Within HSE06 hybrid DFT, the (100) Ga₂Ta₄N surface [Pbam] (t_film = 10.8 Å) is found to have a calculated energy band gap of 0.00 eV.

Within v2-sregTM, the (100) ZnCdMgTe₃ surface [Imm2] (t_film = 8.9 Å) is found to have a calculated energy band gap of 2.03 eV.

the (100) Al₃PdSr surface [I4mm] (t_film = 13.0 Å) was studied in HSE06 hybrid DFT, where its calculated energy band gap equals 0.00 eV.

Ge₃Si₄C₃ [Cm] was studied in LAK, where its calculated energy band gap equals 0.00 eV.

The (0001) surface of V4Mo [R-3m] (13.0 Å film) was studied in HSE06 hybrid DFT, where its calculated energy band gap equals 0.00 eV.

Within r²SCAN+D3(BJ)-ATM, the (110) AlVO₃ surface [P2₁/m] (t_film = 10.4 Å) (remark: not the ground state) is found to have a calculated energy band gap of 0.92 eV.

Within HSE06 hybrid DFT, GeSe2 [Fdd2] is found to have a calculated energy band gap of 2.41 eV. As measured, GeSe2 (P21/c) has a band gap of 2.74 eV (at an unstated temperature).

the (110) Cr₃V₅ surface [P4/mmm] (t_film = 6.1 Å) was studied in HSE06 hybrid DFT, where its calculated energy band gap equals 0.00 eV.

A sheet of ReZrS₄ [C2/m] (3-layer stack) was studied in rVV10 (remark: doubtful: the cells may differ in a second way, such as a distortion that only some of them made, so their differences needn't come from the stated change), where its calculated energy band gap equals 0.00 eV.

Within HSE06 hybrid DFT, a (0001) film of Ni₂Fe₇ (thickness ≈ 7 Å, indexed as {111} in the underlying cubic cell) is found to have a calculated energy band gap of 0.00 eV.

A sheet of RhPoBr [C2/m] (1 layer) was studied in BEEF-vdW, where its calculated energy band gap equals 1.06 eV.

Within HISS+SOC, the (110) Ga₃As₂Sb surface [Cmc2₁] (t_film = 8.1 Å) is found to have a calculated energy band gap of 1.90 eV.